Calculated properties

crystal & symmetry & case & method & remark & highest zone-center phonon [cm⁻¹] & measured \\
\hline
GeSi₅ & #12 & - & GFN1-xTB (tight binding) & without LO-TO splitting & 440 & - \\
BaSrMo₂O₈ & #6 & +0.8% biaxial strain in the (100) plane & HSE06 & without LO-TO splitting & 955 & unstrained BaSrMo2O8 (alloy, I41/a): highest zone-centre phonon 892 cm⁻¹ (FT-Raman) \\